- copper pyrovanadate (Fdd2, orthorhombic): r²SCAN shear modulus 30 GPa, Young's modulus 81 GPa
- BaS3 (P-421m), (102) surface: r²SCAN surface energy 0.40 J/m^2
- Zn3LiCsO4 (010) surface (Cm, monoclinic): r²SCAN surface energy 0.83 J/m^2
- Mo2ScO6 (P21/c, monoclinic): r²SCAN formation energy per atom -2.58 eV/atom
- Ag3Ni4ScO12 (Im-3): r²SCAN largest site-resolved magnetic moment 0.92 μB, net magnetization 0.24 T, magnitude of the spin polarization at the Fermi level 100 %, energy of the lowest non-ferromagnetic order relative to the ferromagnetic state 19 meV per magnetic atom
- Pb3Zr5 (P63/mcm, hexagonal): r²SCAN theoretical bandgap energy 0.00 eV [observed: band gap 0 eV (D8_8, a metal, no gap)]
- AlZnHf (Imma, orthorhombic): OFR2 formation energy per atom -0.41 eV/atom
- Sr5Nb4O15 (P-3c1): HSE theoretical smallest valence-to-conduction band separation at the same k-point 4.42 eV [observed: optical gap 4.04 eV (at an unstated temperature, from the onset of diffuse reflectance, on a powder)]
- CrReOF5·4H2O (P21, monoclinic): r2SCAN+U+rVV10 mean atomic volume 8.7 Å3/atom
- Cu8Rh (110) surface (I4/mmm, tetragonal): GGA-PBEsol WF 4.69 eV
- V3O5 (P2/c): r2SCAN+U theoretical smallest valence-to-conduction band separation at the same k-point 0.62 eV [observed: optical gap 0.62 eV (monoclinic, low-temperature, below the 430 K transition, optical data)]
- ordered Ga0.5Al0.5N (Pmc21, orthorhombic): r²SCAN mean atomic volume 10.9 Å3/atom
- HfMnNi4 (F-43m): r²SCAN shear modulus 93 GPa, Young's modulus 240 GPa
- Pt4Pd3Ti (I4/mmm, tetragonal): derived from ABINIT (r2SCAN) and from the RPA on formation and cohesion (on r2SCAN's orbitals) discrepancy in energy of formation between the random-phase approximation and the exchange-correlation functional 0.009 eV/atom
- AuMn (101) surface (P4/mmm, tetragonal): r²SCAN WF 4.31 eV
- Nb5Te4 (100) surface (I4/m, tetragonal): r²SCAN (remark: perhaps lowered by a distortion) surface energy 0.36 J/m^2
- Mo2SrBaO6 (221) surface (Fm-3m, cubic): r²SCAN surface energy 1.55 J/m^2
- Pb3Fe2F12 (P-1): r2SCAN+U mass per unit volume 6.66 g cm⁻³, energy above the lowest-energy combination of other phases -5 meV per atom
- YPd3S4 (Pm-3n): r²SCAN mean atomic volume 18.6 Å3/atom
- Re3NbTa4 (Pmmm, orthorhombic): the RPA on formation and cohesion (on r2SCAN's orbitals) formation energy E_f at the RPA level -0.37 eV/atom, RPA cohesive energy 8.23 eV/atom
- Cr2V3 (I4/mmm, tetragonal): r²SCAN mass per unit volume 6.75 g cm⁻³, energy above the lowest-energy combination of other phases 19 meV per atom, crystal binding energy relative to isolated atoms 4.18 eV/atom, DOS at E_F 0.96 per eV per atom
- MgCaSrP2 (Cmc21, orthorhombic): HSE theoretical smallest valence-to-conduction band separation at the same k-point 2.04 eV
- Ti6CN2 (C2/m, monoclinic): r²SCAN mean atomic volume 12.8 Å3/atom
- L12 TiCo3 (Pm-3m), (111) surface: r²SCAN WF 4.93 eV